Simulation summary

| Formula | Space group | System | Method | Remark | Result | experiment |
|---|---|---|---|---|---|---|
| tetragonal BCFeZr | P4mm, #99 | - | MACE-MPA-0 (machine-learned potential) | without LO-TO splitting | highest zone-center phonon 870 cm⁻¹ | - |
| PSe₃Ti | - | 2D slab, keeping the TiPS₃ lattice | DFT-PBEsol | doubtful | density of states at the Fermi level 0.573 states/eV per atom; spin polarisation near the Fermi level -10.06 %; largest spin moment on one atom 0.466 μB | - |
| orthorhombic CoFeNi₄Pt₂ | Pmmm, #47 | ε_biax = +1.6% in the (001) plane | EAM (force field) | - | energy relative to the unstrained cell 2.417 meV/atom; mean in-plane stress, positive in tension 1.956 GPa | - |
| TlRbH2 | P4/mmm | - | DFT-PBE | doubtful | mean electronic relative permittivity 6.849; long-wavelength refractive index (mean over directions) 2.617 | - |
| HfSnSe4 | P-3m1 | at 6 GPa | DFT (LDA) | - | calculated band gap 0.00 eV | - |
| Laves phase Ni₃SiTi₂ | - | - | DFT-PBE | - | formation energy -0.62 eV per atom | - |
| trigonal CoCuPt | P3m1, #156 | - | LAK | - | magnetic moment 0.76 μB per atom | - |
| orthorhombic Al₇Eu₂Mg₄Sm | Immm, #71 | - | PBE+U | - | lattice constant a 4.624 Å; lattice constant b 10.47 Å; lattice constant c 13.22 Å | - |
| KTaO3 | Pm-3m | - | DFT-PBE | - | shear modulus (Hill average) 123.1 GPa; Young's modulus (Hill average) 302.9 GPa; elastic constant C11 416.9 GPa; elastic constant C12 72.05 GPa; elastic constant C44 98.03 GPa | shear modulus 124 GPa, Young's modulus 316 GPa, C11 434.4 GPa (cubic perovskite, single crystal, Brillouin scattering), C12 102.7 GPa (cubic perovskite, single crystal, Brillouin scattering), C44 109 GPa (at room temperature) |
| cubic Ni₃S₄ | Fd-3m, #227 | - | DFT-PBE | - | density 4.776 g/cm³; mean distance to the nearest neighbour 2.217 Å; lattice constant a 9.459 Å; mean distance from the Ni site to its first shell of neighbours 2.262 Å | density 4.7 g/cm³, a = 9.48 Å |
| tetragonal F₆Li₂Pt | P4₂/mnm, #136 | ε_biax = +3% in the (001) plane | DFT-PBEsol | - | strain normal to the (001) plane -1.633 % | - |
| MoP | P-6m2 | -2% biaxial strain in the (0001) plane | PET-MAD-S 1.6 (machine-learned potential) | - | volume 14.0 Å³ per atom | unstrained MoP (P-6m2): volume 14.35 Å³/atom (diffraction) |
| Hg2Zn5STe6 | R3m | - | SevenNet-0+D3(BJ) (machine-learned potential) | - | shear modulus (Hill average) 10.97 GPa; Young's modulus (Hill average) 30.53 GPa; elastic constant C11 63.13 GPa; elastic constant C12 38.28 GPa; elastic constant C13 36.15 GPa; elastic constant C33 78.54 GPa | - |
| hexagonal FeNiP | P-62m, #189 | - | DFT-PBEsol | - | magnetic moment 0.39 μB per atom | - |
| MgLu2O4 | I4/mmm | at 1.5 GPa | HSE06@PBE | - | calculated band gap 5.22 eV | - |
| tetragonal CaO₆PbTi₂ | P4/mmm, #123 | at p = 4 GPa | DFT-PBE | - | calculated smallest direct gap 1.586 eV | - |